compound	space group	case	functional	remark	result	measured
CaBi$_2$	Cmcm	-	r2SCAN meta-GGA	-	formation energy per atom -0.62 eV/atom	-
tetragonal BiOI	P4/nmm	Ti on the Bi site, substituted fraction x = 1/8	DFT-LDA	-	energy of substitution -2.72 eV	-
calcite-type AlBO$_3$	-	P on the O site, 16.7% P substitution	DFT-LDA	-	calculated maximum bandgap in the neighbourhood of the Fermi energy 1.163 eV; calculated occupied-unoccupied gap 0.000 eV	-
CaMgSi(010) slab	Pnma	t$_{film}$ = 6.6 Å	DFT (PBE)	doubtful: the gap is so narrow that the bands may be crossed or inverted	calculated minimum direct energy gap 0.269 eV	bulk CaMgSi (Pnma): band gap = 0.26 eV (photoemission)
rhombohedral Sb(11$\bar{2}$0) slab	-	t$_{film}$ = 10.9 Å	PET-MAD-S 1.6 (machine-learned potential)	-	specific surface energy 0.63 J/m2	-
TiCl$_3$	-	Pb on the Ti site in a sheet, 12.5% Pb substitution	DFT (PBE)	-	mean density of states in a window of roughly ±0.4 eV centred on E$_F$ 0.581 states/eV per atom; degree of spin polarisation around E$_F$ 94.04 %; total spin moment per cell 6 μB; largest local magnetic moment (spin contribution) 0.724 μB	-
ZrSnSe$_4$	P2/m	2D slab, 2-layer slab	PBE+D3(BJ)	-	vacuum work function 5.83 eV	-
TaNb$_5$N$_6$	Pmm2	-	mBJ	-	calculated occupied-unoccupied gap 0.000 eV	-